Computed values

When RbPHSe<sub>3</sub> (C2/m) is calculated with r2SCAN+rVV10, the atomic volume is 26.0 Å3/atom.

When PbPaF<sub>6</sub> (Fm-3m) is calculated with r2SCAN, the atomic volume is 25.3 Å3/atom.

We ran r2SCAN on Hf<sub>6</sub>AuIn (Pm-3) and found that its atomic volume is 20.8 Å3/atom.

We ran r2SCAN on V4AuGeN2 (P-6m2) and found that its atomic volume is 12.1 Å3/atom.

We ran r2SCAN+rVV10 on KLaUS<sub>4</sub> (Imma) and found that its atomic volume is 31.4 Å3/atom.

We ran r2SCAN on HfNiAl<sub>2</sub> (P4/mmm) and found that its atomic volume is 15.0 Å3/atom.

When MgPuI<sub>6</sub> (P-31m) is calculated with r2SCAN+rVV10, the atomic volume is 40.9 Å3/atom.

We ran r2SCAN on CaMgAu<sub>2</sub> (P4/mmm) and found that its atomic volume is 20.5 Å3/atom.

We ran r2SCAN+rVV10 on C<sub>7</sub>H<sub>12</sub>AgBrN<sub>2</sub>O<sub>7</sub>S (P-1) and found that its atomic volume is 10.4 Å3/atom.

We ran r2SCAN on YAg<sub>2</sub>AsSe<sub>4</sub> (P2/m) and found that its atomic volume is 22.9 Å3/atom.

We ran r2SCAN+rVV10 on Y<sub>6</sub>CuBi<sub>2</sub> (P-62m) and found that its atomic volume is 28.1 Å3/atom.

When MoAs<sub>2</sub>S (C2/m) is calculated with r2SCAN, the atomic volume is 20.1 Å3/atom.

When BaAuSi3 (I4mm) is calculated with r2SCAN, the atomic volume is 20.6 Å3/atom.

We ran r2SCAN+rVV10 on barium palladium uranium sulfide (Ba2PdUS6) (C2/m) and found that its atomic volume is 24.7 Å3/atom.

We ran r2SCAN on Ag<sub>7</sub>Au<sub>2</sub>Al<sub>2</sub> (C2/m) and found that its atomic volume is 17.2 Å3/atom.

When LaPSe<sub>4</sub> (P2<sub>1</sub>/m) is calculated with r2SCAN+rVV10, the atomic volume is 28.7 Å3/atom.

We ran r2SCAN+rVV10 on Cs2OsCl5F (I4mm) and found that its atomic volume is 28.3 Å3/atom.

When BaPbSnBr<sub>6</sub> (P4<sub>2</sub>nm) is calculated with r2SCAN+rVV10, the atomic volume is 39.4 Å3/atom.

When Pb<sub>2</sub>AlUS<sub>6</sub> (P2<sub>1</sub>/c) is calculated with r2SCAN, the atomic volume is 23.0 Å3/atom.

We ran r2SCAN on Ba<sub>4</sub>InO (I4<sub>1</sub>/a) and found that its atomic volume is 44.5 Å3/atom.

We ran r2SCAN on ScFeRuSi<sub>2</sub> (I-4m2) and found that its atomic volume is 15.0 Å3/atom.

When Mg<sub>2</sub>Ag<sub>5</sub>In<sub>3</sub> (C2/m) is calculated with r2SCAN, the atomic volume is 20.3 Å3/atom.

We ran r2SCAN on Rb<sub>3</sub>Ag<sub>2</sub>SrF<sub>9</sub> (C2/m) and found that its atomic volume is 18.0 Å3/atom.

We ran r2SCAN on DyCo2Ge2 (I4/mmm) and found that its atomic volume is 15.7 Å3/atom.

When Sr<sub>2</sub>CeNpP<sub>4</sub> (P2/m) is calculated with r2SCAN+rVV10, the atomic volume is 26.1 Å3/atom.

We ran r2SCAN on Ti<sub>2</sub>Pd<sub>8</sub>As (Immm) and found that its atomic volume is 15.4 Å3/atom.

We ran r2SCAN+rVV10 on cadmium sulphide (Pmmn) and found that its atomic volume is 27.2 Å3/atom. As measured, CdS (F-43m) has a volume of 24.81 Å³/atom (diffraction).

When NaMn<sub>2</sub>Al<sub>5</sub>O<sub>12</sub> (Pbam) is calculated with r2SCAN+U, the atomic volume is 9.8 Å3/atom.

We ran r2SCAN on Mg<sub>2</sub>Cu<sub>3</sub>Al (P6<sub>3</sub>/mmc) and found that its atomic volume is 14.6 Å3/atom.

When Pb3Zn3V2PoO14 (P321) is calculated with r2SCAN, the atomic volume is 14.7 Å3/atom.

We ran r2SCAN on TaV<sub>4</sub>Mo<sub>5</sub> (P4/mmm) and found that its atomic volume is 14.8 Å3/atom.

When Li<sub>6</sub>NClF<sub>2</sub> (C2/m) is calculated with r2SCAN, the atomic volume is 12.8 Å3/atom.